Computed values

| Formula | Space group | System | Theory | Result | experimental value |
|---|---|---|---|---|---|
| RuOCl2 | Immm | element: O, hole: whole | r2SCAN, with a whole hole | first inflection of the O K edge with a whole hole 529.3 eV; first peak of the O K edge with a whole hole 529.7 eV; cross-section at the first peak of the O K edge with a whole hole 1.458 Mb; tallest peak of the O K edge with a whole hole 529.7 eV | - |
| MgMo2O7 | P21 | - | r2SCAN | formation energy -2.28 eV per atom | - |
| beryllium diphosphide | I41/amd | - | HSE06 | computed band gap 0.41 eV | - |
| N7Ti8 | Fm-3m | spin-orbit: if heavy | r2SCAN | logarithmic mean energy of the phonons that couple in r2SCAN, with any correction for spin-orbit coupling 34.2 meV; London penetration depth without defects in r2SCAN, with any correction for spin-orbit coupling 65 nm; coherence length without defects in r2SCAN, with any correction for spin-orbit coupling 10 nm; spread of the superconducting gap over the Fermi surface in r2SCAN, with any correction for spin-orbit coupling 47 %; product of λ and the phonons' mean square energy in r2SCAN, with any correction for spin-orbit coupling 1706 meV² | - |
| AlBaO6SrTa | F-43m | - | HSE06 | magnetic moment 0.00 μB per atom | - |
| Al2PtRh | Fm-3m | (211) surface plane | PBEsol | surface energy 1.68 J/m² | - |
| GaAlI4 | P212121 | - | r2SCAN | density 3.81 g/cm³; energy above competing phases 4 meV/atom; cohesive energy 2.56 eV/atom | - |
| scandium disilicate | Pnma | - | r2SCAN+rVV10 | volume 11.0 Å³ per atom | Sc2Si2O7 (C2/m): volume 11.47 Å³/atom (diffraction) |
| Se2Sn3Te | Pnma | - | r2SCAN+rVV10 | volume 29.0 Å³ per atom | - |
| MgNiO7P2 | P21 | - | r2SCAN+U | computed band gap 4.58 eV | - |
| BaMo3S3 | P63/m | - | Meep, on r2SCAN | wire-grid extinction ratio at 193 nm 21.7 dB; wire-grid transmittance at 193 nm 31 % | - |
| B3BeRuTcY2 | Pc | (010) surface plane | r2SCAN | surface energy 2.20 J/m² | - |